First-principles data

compound; space group; theory; result; experimental value
defect chalcopyrite CdGa2Se4; -; r2SCAN+rVV10; CBM effective mass 0.18 mₑ; electron mass 0.14 m_e (single crystal, 13 K, analysis of measured exciton spectra)
Y2Pd4P3; I-4m2; r2SCAN meta-GGA; "CIELAB lightness 73; CIE 1976 a* coordinate 0.00; b* value 3; CIELAB chroma C* 3"; -
Zr3Ru2Si4; C2/m; r2SCAN meta-GGA; "CIELAB lightness 76; CIE 1976 a* coordinate 1; b* value 2; CIELAB chroma C* 2"; -
Sc5Te8; C2/m; r2SCAN+rVV10; resistivity–mean free path product along the worst axis 79.7 ×10⁻¹⁶ Ω m²; -